Computed values

- AlB2-type TaB2 [P6/mmm]: LDA formation energy -0.7 eV atom⁻¹; vs measured: formation enthalpy = -189 kJ/mol (at 298 K, by fluorine bomb calorimetry)
- Pa₃Al [No. 139]: r²SCAN+rVV10 formation energy -0.1 eV atom⁻¹
- BiGa15N16 [P3m1]: r²SCANh formation energy -0.5 eV atom⁻¹
- Cu₂₆Pb [No. 225]: r2SCAN formation energy 0.1 eV atom⁻¹
- La2SbTe [P4/mmm]: r²SCAN+rVV10 formation energy -1.7 eV atom⁻¹
- Cu (copper): r2SCAN formation energy 0.0 eV atom⁻¹
- SrCo₂Ge₂ [No. 139]: r²SCAN+rVV10 formation energy -0.4 eV atom⁻¹
- Heusler LiNi₂Ge: r2SCAN formation energy -0.3 eV atom⁻¹